Computed values

| Crystal | Space group | Case | Method | Atomic volume [A^3/atom] | experiment |
|---|---|---|---|---|---|
| InBSb2 | P-4m2 | +1% uniaxial strain along [100] | vdW-DF-cx | 26.2 | - |
| trigonal Au1 Ge1 P1 | P3m1 | - | HSE06 | 17.6 | - |
| monoclinic Br3 Te1 | Cm | - | LDA | 30.7 | - |
| monoclinic Al3 As1 In3 P5 | Cm | - | r²SCAN | 23.4 | - |
| monoclinic Cl4 Hg1 Ti2 | C2/m | at p = 1 GPa | PET-OMAD-S+D3(BJ) (machine-learned potential) | 21.3 | - |
| BaNaMg2In2 | P-3m1 | - | LAK | 31.9 | - |
| monoclinic Cu1 Ga1 O2 | C2/m | - | MS-B86bl | 11.2 | Cu1 Ga1 O2 (R-3m): volume = 11.32 Å³/atom (diffraction) |
| tetragonal Ga1 Mn1 Si1 | I4/mmm | - | HISS | 12.9 | - |
| orthorhombic Ag3 Ca1 Ga2 | Cmmm | +1% isotropic strain within the (001) plane | PBEsol | 19.2 | - |
| tetragonal As4 Be2 Ge1 Sn1 | I-4 | +1% isotropic strain within the (001) plane | r²SCAN | 21.3 | - |
| monoclinic Ga1 In1 Se3 | P2_1/m | - | LDA | 26.3 | - |
| monoclinic Hf1 Ni1 Si4 | C2/m | - | HSEsol+SOC | 15.0 | - |